compound	space group	system	method	remark	result	experiment
IrCo5	#38	under 3 GPa pressure	PBE	doubtful	DOS near EF (about ±0.2 eV) 1.097 states/eV per atom	-
anatase-type SnO2	I41/amd	-	PET-OMAD-S (machine-learned potential)	-	average volume per atom 13.7 Å^3/atom	SnO2 (P42/mnm): volume = 11.97 Å³/atom (diffraction)
Cd2SSe	#129	-	r2SCAN+rVV10	-	density 6.536 g/cm³; average nearest-neighbor distance 2.704 Å; cell length a 3.927 Å; c-axis lattice parameter 11.07 Å; ⟨d⟩ from the Cd site to its 3 NNs 2.748 Å	-
Sr2SeSO2	#9	biaxially strained by +2% in the (001) plane	PBEsol	-	me* 0.77 mₑ	-